AlB2-type CrB2 | rev-vdW-DF2 | longitudinal acoustic velocity (v_L): 9.85 km s⁻¹ | transverse sound velocity: 5.99 km s⁻¹ | Debye temperature: 994 K; vs experiment: Debye temperature = 690 K (calorimetric, corrected for antiferromagnetic magnon contribution, low-temperature heat capacity)
V (Im-3m) | vdW-DF3-opt2 | longitudinal acoustic velocity (v_L): 5.96 km s⁻¹ | transverse sound velocity: 2.11 km s⁻¹ | Debye temperature: 288 K; vs experiment: longitudinal speed of sound = 6023 m/s (293 K), transverse speed of sound = 2780 m/s (bcc), Debye temperature = 380 K (compiled low-temperature limit)